compound & space group & system & functional & remark & result & observed \\
\hline
Mg$_{5}$CdO$_{6}$ & C2/m, no. 12 & - & r²SCAN & doubtful: it includes the strain energy of another functional's geometry & E$_{f}$ -2.68 eV atom⁻¹ & - \\
Ga$_{5}$PAs$_{4}$ & R3m, no. 160 & (11$\bar{2}$0) facet, d$_{slab}$ = 4.0 Å & DFT-LDA & - & calculated bandgap energy 1.54 eV & bulk Ga5PAs4 (alloy, F-43m): band gap = 1.62 eV (300 K) \\